According to LDA, Mo2S3Te (space group Imm2) has a calculated minimum vertical band gap of 0.668 eV.
According to PET-OMat-S (machine-learned potential), cubic InAgCu2 (space group F-43m, cubic) (remark: without LO-TO splitting) has an ω_max(Γ) of 164 cm-1.
According to PBE+U, orthorhombic FeZnTl2F7 (space group Imma, orthorhombic) has an enthalpy of formation of -2.44 eV per atom.
According to PBE, Cr2O3 (space group R-3c) (remark: not the ground state) has a volume per atom of 9.9 A^3/atom. When it is measured, the volume is 9.64 Å³/atom (298 K, diffraction).
At the PBEsol level, orthorhombic tungsten diphosphide (WP2) (space group Cmc2_1, orthorhombic) ([100]–[010] shear strain: +3.38%) shows a density of states N(E) averaged over approximately EF ± 0.2 eV of 0.180 states/eV per atom, a strain energy of 6.974 meV per atom and a τ of 4.565 GPa.
At the PBEsol level, monoclinic NbTa3N4O4 (space group Cm, monoclinic) shows a calculated energy band gap of 2.02 eV.
According to PBE+D3(BJ), monoclinic PtHfS2Se2 (space group P2/m, monoclinic) has a calculated density of 7.686 g/cm³, an average distance from each atom to its closest neighbor of 2.492 Å, a cell length a of 5.883 Å, a unit cell dimension b of 3.667 Å, a c-axis length of 5.992 Å and a lattice angle β of the conventional cell of 95.45 °.
According to PBEsol, tetragonal aluminium tantalate (AlTaO4) (space group P-4m2, tetragonal) (remark: doubtful) has a CBM effective mass of 0.79 m₀.
According to LDA, ZrGeTe (space group P4/nmm) has a volume per atom of 20.6 A^3/atom. Experimentally, it has a volume of 21.42 Å³/atom (diffraction).
At the PBEsol level, hexagonal Sn6Mn6Mg (space group P6/mmm, hexagonal) (AFM stacking of FM (10-11) layers) shows a magnetization M of 0.00 μB per atom.
According to SevenNet-l3i5 (machine-learned potential), cubic AlFe2V (space group Fm-3m, cubic) has a G_VRH of 54.40 GPa, a Hill-averaged Young's modulus of 150.5 GPa, an elastic stiffness constant C11 of 271.9 GPa, an elastic stiffness constant C12 of 187.0 GPa, an elastic stiffness constant C44 of 64.25 GPa and a ν (Hill average) of 0.384.
At the LDA level, Al2CO (space group P-6m2) (remark: without LO-TO splitting) shows an ω_max(Γ) of 775 cm-1.
At the PBEsol level, monoclinic InSc5N6 (space group C2/m, monoclinic) shows a CBM effective mass of 0.25 m₀.
According to r2SCAN, monoclinic Hf3CeSi4 (space group Pm, monoclinic) (uniaxial [100] strain of +0.5%) has a maximum first-shell Ce–neighbour separation r_max of 3.065 Å and an average lateral strain of -0.126 %.
According to WC, MnCoB2 (space group Amm2) has a magnetization M of 0.42 μB per atom. In experiments on Co0.5Mn0.5B (alloy, Pnma), the saturation moment per atom is 0.4245 μB (VSM).
According to SCAN, monoclinic NaHHf2O5 (space group Cm, monoclinic) has a CBM effective mass of 0.62 m₀.
According to AM05, a 2D slab of BiSbS3 has a CBM depth below vacuum of 5.00 eV.
At the HSE06@PBE level, orthorhombic Ta2CdZnO7 (space group Imma, orthorhombic) shows a calculated minimum vertical band gap of 3.797 eV.
According to PBE, tetragonal NbTaLi2O6 (space group P4/m, tetragonal) (pressure: 3 GPa) has a CBM effective mass of 0.46 m₀.
According to GFN1-xTB (tight binding), FeSi-type cobalt monosilicide (uniaxial [001] strain of +1%) has a frequency of the lowest Γ-point optical mode (negative values denote imaginary frequencies) of 162.3 cm-1.
According to TPSS, elpasolite cesium silver antimony chloride ([110]–[001] shear strain: +1.8%) (remark: doubtful) has a CBM effective mass of 0.36 m₀.
According to SevenNet-0 (machine-learned potential), Co5Cu3 (space group Fmm2) (-1.5% biaxial strain in the (010) plane) has a volume per atom of 11.2 A^3/atom.
At the WC level, LiVF3 (space group R-3) (-0.5% biaxial strain in the (0001) plane) (remark: doubtful) shows a CBM effective mass of 4.87 m₀.
According to TPSS, Mg5Cd3S8 (space group P222) (remark: doubtful: it includes the strain energy of another functional's geometry) has an energy difference ΔE with respect to the P-4 ordered configuration of 0.731 meV per atom.